Simulation summary

wurtzite CdSe [P63mc], -2% uniaxial strain along [0001] by DFT-PBEsol => mean atomic volume 27.8 Å^3/atom [lab value: unstrained CdSe (P63mc): volume 28.05 Å³/atom (diffraction)]
InAlGa2S6 [#8], under uniaxial strain of +1.5% in the [010] direction by DFT-PBEsol => mean atomic volume 20.1 Å^3/atom
TiAl [#187] by AM05 => mean atomic volume 16.2 Å^3/atom
Ga2BP3 [#156] by DFT (LDA) => mean atomic volume 16.9 Å^3/atom